DFT results

formula & functional & remark & highest zone-center phonon frequency [cm-1] & lab value \\
\hline
scheelite-type WBaO4 & PBE+D3 & without LO-TO splitting & 911 & highest zone-centre phonon = 924 cm⁻¹ (scheelite, tetragonal, powder, Raman) \\